In experiments on GdOCl (P4/nmm), a = 3.95, c = 6.672 Å (PbFCl type). At the PBEsol level, PbFCl-type GdOCl shows a lattice parameter a of 3.900 Å, a lattice parameter c of 6.649 Å, a theoretical density of 6.855 g cm⁻³, a mean NN distance of 2.518 Å and a minimum interatomic distance of 2.262 Å. According to BEEF-vdW, Ta substituting for Fe in FeSi2 (P4/mmm) (1 in 8) has an energy of substitution of 2.4 eV. At the LDA level, neutral S on the Se site (site 3 of 3) in monoclinic In8 S2 Se3 Te3 (Pm, No. 6) (32-atom cell) shows a calculated width of the largest electronic gap close to EF of 0.265 eV and a calculated gap between the highest occupied and lowest unoccupied levels of 0.265 eV. At the r2SCAN level, a trigonal Nb1 W2(0001) slab (P-3m1, No. 164) (11.0 Å film) shows a mean NN distance of 2.648 Å, a height difference between the highest and lowest nuclei in the film of 9.840 Å and a minimum interatomic distance of 2.598 Å. At the r²SCAN0 level, As substituting for O in orthorhombic Ga1 La1 O1 S2 (Pbcm, No. 57) (1 in 8) shows a calculated gap between the highest occupied and lowest unoccupied levels of 2.105 eV, a total spin magnetic moment of the cell of 1 μ_B and a largest local magnetic moment (spin contribution) of 0.340 μ_B. At the PBEsol level, monoclinic Al3 As1 In1 Sb3 (Cm, No. 8) shows a hole effective mass (harmonic mean over directions) of 0.133 m0, a G_VRH of 28.23 GPa, a polycrystalline Young's modulus (Hill) of 72.10 GPa, a VRH Poisson's ratio of 0.277 and a Vickers hardness HV from an empirical formula of 4.263 GPa. Experimentally, undoped Li1 Nb1 O3 (R3c) has a band gap of 4.09 eV (UV absorption edge). At the HSE06 level, F substituting for O (2-fold site) in monoclinic Li1 Nb1 O3 (Pm, No. 6) (1 in 18) shows a calculated width of the largest electronic gap close to EF of 3.209 eV and a calculated gap between the highest occupied and lowest unoccupied levels of 0.000 eV. According to r2SCAN, Ta3NbSe3S3 (Pm) has an average nearest-neighbor distance around Nb (CN = 6) of 2.618 Å and an average nearest-neighbor distance around Ta (CN = 6) of 2.592 Å. At the r2SCAN level, a trigonal Ba1 S3 Sc2(11-20) slab (P-3m1, No. 164) (7.6 Å film) shows a specific surface energy of 0.8 J m-2. At the MEAM (force field) level, Co4Ni (I4/m) shows a compression modulus of 200 GPa. According to PET-MAD-S 1.6 (machine-learned potential), Sc substituting for Nb (next to 4 Mo and 4 Rh) in orthorhombic Mo3 Nb4 Rh1 (Pmmm, No. 47) (1 in 16) has an energy of substitution of -0.2 eV. According to r2SCAN, a tetragonal Ag1 Fe1 Sc2(110) slab (P4/mmm, No. 123) (6.6 Å film) (remark: doubtful) has a specific surface energy of 1.7 J m-2.